B2NP in Pmn21 by LDA (remark: doubtful: it includes the strain energy of another functional's geometry) => enthalpy of formation -0.49 eV per atom
MoNi in P2<sub>1</sub>/m by PBEsol => lowest zone-center optical phonon frequency (negative if imaginary) 116.7 cm⁻¹, EPC constant λ 0.510, electron mean free path λ (300 K) 4.375 nm
Fe<sub>2</sub>Co<sub>3</sub>Pd in P4mm by r2SCAN+rVV10 => D(E) averaged from about 0.2 eV below to about 0.2 eV above E<sub>F</sub> 0.848 states/eV per atom, near-E<sub>F</sub> spin polarization -70.97 %, maximum atom-resolved spin moment 3.159 Bohr magnetons
ordered Sn<sub>0.25</sub>Ge<sub>0.75</sub> in P-4m2 by PBEsol => D(E) averaged from about 0.2 eV below to about 0.2 eV above E<sub>F</sub> 0.060 states/eV per atom
RaSr<sub>2</sub>Se<sub>3</sub> in P-3m1, (11-20) plane strained biaxially by +1% by vdW-DF2 => average volume per atom 36.5 Å3/atom
FrBe<sub>2</sub>BO<sub>3</sub>F<sub>2</sub> in R32 by r2SCAN => average volume per atom 14.1 Å3/atom
LaMn<sub>2</sub>Sb<sub>2</sub> in P-3m1 by MACE-MPA-0 (machine-learned potential) => lowest zone-center optical phonon frequency (negative if imaginary) 60.48 cm⁻¹
Ba2Sb in Fm-3m by r2SCAN+D3(BJ) => calculated electronic band gap 0.00 eV
MgHg<sub>4</sub>STe<sub>4</sub> in I-4m2, at p = 6 GPa by PBEsol (remark: without LO-TO splitting) => highest optical phonon frequency at Γ 302 cm⁻¹
Ti3Pd5 in P4/mmm, +1.6% biaxial strain in the (110) plane, other dimensions held by PET-MAD-S 1.6 (machine-learned potential) => lowest zone-center optical phonon frequency (negative if imaginary) 56.50 cm⁻¹
TiMoPd in P4/nmm, on the lattice of VMoPd by LDA => D(E) averaged from about 0.2 eV below to about 0.2 eV above E<sub>F</sub> 0.628 states/eV per atom
ordered In<sub>0.25</sub>Al<sub>0.75</sub>N in Amm2, (001) plane strained biaxially by +1.5% by r2SCAN => lowest zone-center optical phonon frequency (negative if imaginary) 143.2 cm⁻¹, mean phonon thermal conductivity κ<sub>ph</sub> at a temperature of 300 K 79.05 W m-1 K-1, orientation-averaged phonon thermal conductivity at 300 K for isotopically pure material 79.54 W m-1 K-1
PtAl<sub>4</sub>Si in P4/mmm by PBEsol => D(E) averaged from about 0.2 eV below to about 0.2 eV above E<sub>F</sub> 0.278 states/eV per atom, Hill shear modulus 49.79 GPa, VRH Young's modulus 129.7 GPa, stiffness matrix element C11 166.2 GPa, stiffness matrix element C12 88.16 GPa, stiffness matrix element C13 83.62 GPa
TaNb<sub>2</sub>Mo<sub>5</sub> in I4/mmm by PBEsol => enthalpy of formation -0.12 eV per atom
MgMoSe<sub>4</sub> in C2/c, (010) plane strained biaxially by -3% by r2SCAN+rVV10 (remark: without LO-TO splitting) => highest optical phonon frequency at Γ 328 cm⁻¹
Ac<sub>4</sub>Se<sub>3</sub>STe<sub>2</sub> in Cm, +1% [010] uniaxial strain, lateral dimensions fixed by PBEsol (remark: without LO-TO splitting) => highest optical phonon frequency at Γ 224 cm⁻¹
Na2In2S3Te in C2 by LDA => enthalpy of formation -0.83 eV per atom
LaLuFe<sub>2</sub>O<sub>6</sub> in R32 by HSE12s => total magnetic moment per atom 1.00 μB per atom
YLaNi<sub>4</sub>Ga<sub>2</sub> in P-6m2 by SevenNet-l3i5 (machine-learned potential) => stiffness matrix element C44 25.58 GPa, ν<sub>H</sub> 0.354, polycrystalline longitudinal elastic wave velocity v<sub>l</sub> 4.426 km/s, transverse wave speed c<sub>T</sub> in a polycrystalline solid 2.106 km/s, elastic-constant Debye temperature T<sub>D</sub> 271.8 K
RuNO<sub>2</sub>F<sub>6</sub> in Cmmm, at p = 1.5 GPa by SevenNet-0+D3(BJ) (machine-learned potential) => lowest zone-center optical phonon frequency (negative if imaginary) -33.77 cm⁻¹
ordered Sc<sub>0.5</sub>In<sub>0.5</sub>N in R3m by evGW@r2SCAN => calculated electronic band gap 2.31 eV
Li<sub>3</sub>TaTe<sub>4</sub> in P-43m by r2SCAN => electron band mass 1.31 m₀
open-framework Si (Si24), (010) plane strained biaxially by +0.5% by DD-r2SCANH => calculated direct gap E<sub>g</sub>,dir 1.167 eV; vs experiment: unstrained Si (Cmcm): smallest direct gap 1.39 eV (powder, optical absorption edge)
Sc<sub>2</sub>GaAlN<sub>4</sub> in I-4, (001) plane strained biaxially by +2.4% by HSE06 => calculated direct gap E<sub>g</sub>,dir 4.206 eV
Mg3Au2Cu in Cmmm by WC => D(E) averaged from about 0.2 eV below to about 0.2 eV above E<sub>F</sub> 0.285 states/eV per atom
Sc<sub>2</sub>InAlN<sub>4</sub> in P2/m, +3.6% [100] uniaxial strain, lateral dimensions fixed by PBEsol => calculated direct gap E<sub>g</sub>,dir 1.533 eV
AlB2-type YB2 in P6/mmm by r2SCAN => D(E) averaged from about 0.4 eV below to about 0.4 eV above E<sub>F</sub> 0.298 states/eV per atom
NbRhGe in F-43m by r2SCAN => D<sub>calc</sub> 8.504 g/cm³, mean nearest-neighbour (NN) spacing 2.572 Å, a-axis length 5.941 Å, mean Ge-site bond distance (CN = 4) 2.572 Å
ZnIn<sub>2</sub>SnN<sub>4</sub> in I-4 by PBEsol => enthalpy of formation -0.01 eV per atom
NbZrN in P4/nmm by PBEsol (remark: without LO-TO splitting) => highest optical phonon frequency at Γ 513 cm⁻¹
PtPdAgSi in P4mm by LDA => enthalpy of formation -0.41 eV per atom
TiMoGe in Pmm2 by r2SCAN => D(E) averaged from about 0.2 eV below to about 0.2 eV above E<sub>F</sub> 0.474 states/eV per atom, bulk resistivity × MFP, directional mean 38.97 10⁻¹⁶ Ω m²